Simulation summary

Zn$_{4}$ZrGeSi$_{2}$N$_{8}$ in P1, no. 1 was studied in HSE06@PBE, where its calculated band gap equals 3.65 eV. KBiHf$_{2}$O$_{6}$ in Amm2, no. 38 was studied in HSE06, where its calculated band gap equals 5.11 eV. high quartz (silica) was studied in PBE0, where its calculated min. direct gap equals 8.368 eV. In the lab, SiO2 (P42/mnm) shows an optical gap of 8.75 eV (single crystal, 290 K, optical absorption threshold). Within GFN1-xTB (tight binding), wurtzite silver iodide is found to have a mean atomic volume of 36.0 Å³/atom. In the lab, it shows a volume of 34.03 Å³/atom (diffraction). TaW$_{2}$MoS$_{8}$ in Pmm2, no. 25 (-1% uniaxial strain parallel to [100]) was studied in r²SCAN+rVV10, where its length of lattice vector a equals 3.185 Å, its lattice constant b equals 12.32 Å, its c-axis length equals 5.590 Å, its ρ equals 6.822 g/cm³, its average distance from each atom to its closest neighbor equals 2.413 Å and its shortest W nearest-neighbour distance equals 2.411 Å. orthorhombic sodium hydroxide was studied in PBE (remark: doubtful), where its lattice constant b equals 11.56 Å. Experimentally, it has b = 11.378 Å (294 K, X-ray diffraction, on the paper's own axes). Within optB88-vdW, rock-salt ZnS in Fm-3m is found to have a K$_{0}$ of 88 GPa. Experiment gives ZnS (Fm-3m) a bulk modulus of 85 GPa (high-pressure phase, extrapolated to zero pressure, diamond-anvil powder XRD). Hf$_{3}$V$_{2}$Se$_{8}$Te$_{2}$ in P3m1, no. 156 (+1.5% uniaxial strain parallel to [1$\bar{1}$00]) was studied in PBE+D3(BJ), where its length of lattice vector a equals 3.662 Å, its c-axis length equals 30.01 Å, its ρ equals 7.333 g/cm³, its average distance from each atom to its closest neighbor equals 2.626 Å, its shortest V nearest-neighbour distance equals 2.532 Å and its largest V–ligand distance in the first coordination shell equals 2.560 Å. Within r2SCAN, YSc3Al2N6 in P3m1 (P3m1 order with 25% unlike pairs) is found to have a ρ of 4.593 g/cm³, an average distance from each atom to its closest neighbor of 2.193 Å, a length of lattice vector a of 3.141 Å and a c-axis length of 30.61 Å. ZnTe in P63mc was studied in PET-MAD-S 1.6 (machine-learned potential) (remark: without LO-TO splitting), where its highest-frequency Γ mode without LO–TO splitting equals 196 1/cm. Experiment gives ZnTe (zinc blende, F-43m) a highest zone-centre phonon of 177 cm⁻¹ (single crystal, 300 K, off-resonance Raman). Ti$_{4}$CrC$_{5}$ in R$\bar{3}$m, no. 166 (biaxial ε$_{∥}$ = -1.5%, (0001) plane) was studied in LAK, where its near-Fermi-level density of states (DOS, window half-width ≈ 0.2 eV) equals 0.240 states/eV per atom, its spin polarisation near the Fermi level equals 48.95 % and its max. atomic spin moment m$_{s}$ equals 2.030 μB. Within optB88-vdW, PtSeTe in P3m1, no. 156 (biaxial ε$_{∥}$ = -1.2%, (10$\bar{1}$0) plane) is found to have a calculated band gap of 0.00 eV. InGa3P4 in R3m (+0.8% biaxial strain in the (11-20) plane) was studied in GFN1-xTB (tight binding), where its strain energy equals 1.307 meV atom⁻¹ and its avg. in-plane stress (+ = tension) equals 1.123 GPa. A sheet of SnMoSe3Te was studied in optB88-vdW (remark: doubtful), where its vacuum work function equals 5.54 eV. Within LDA, CuGe$_{2}$ZrO$_{5}$ in P3m1, no. 156 is found to have a mean atomic volume of 13.7 Å³/atom. Within LDA, PbSnO$_{2}$ in P4mm, no. 99 is found to have a mean atomic volume of 17.5 Å³/atom. ScB3N4 in P-6m2 was studied in PET-OMat-S (machine-learned potential) (remark: doubtful: it includes the strain energy of another functional's geometry), where its formation energy from the elements equals 0.15 eV atom⁻¹. Within LDA, NbN in P-62m is found to have a near-Fermi-level density of states (DOS, window half-width ≈ 0.2 eV) of 0.149 states/eV per atom. Sr$_{2}$Y$_{2}$CP$_{2}$ in P$\bar{6}$m2, no. 187 (+1.5% uniaxial strain parallel to [1$\bar{1}$00]) was studied in r2SCAN, where its near-Fermi-level density of states (DOS, window half-width ≈ 0.2 eV) equals 0.119 states/eV per atom. ordered Hf$_{0.5}$Ti$_{0.5}$N in P4/mmm, no. 123 was studied in PET-OMAD-S (machine-learned potential) (remark: without LO-TO splitting), where its highest-frequency Γ mode without LO–TO splitting equals 571 1/cm. Within HSEsol, ordered Sc$_{0.5}$Ga$_{0.5}$N in P3m1, no. 156 is found to have a calculated band gap of 3.41 eV. Within LDA (VWN), SnSi$_{2}$Ge$_{3}$ in P3m1, no. 156 (1 GPa) is found to have a near-Fermi-level density of states (DOS, window half-width ≈ 0.2 eV) of 0.062 states/eV per atom. Within PBE0@PBE, Ga$_{2}$AlSb$_{3}$ in Imm2, no. 44 is found to have a calculated band gap of 1.40 eV. Within LDA, PbBi$_{2}$SnO$_{6}$ in R3, no. 146 ((10$\bar{1}$0) biaxial strain, ε$_{∥}$ = +2%, ε$_{⊥}$ = 0) (remark: doubtful: the k-points may have missed a band edge, or a crossing of bands) is found to have a CBM effective mass of 0.90 m₀.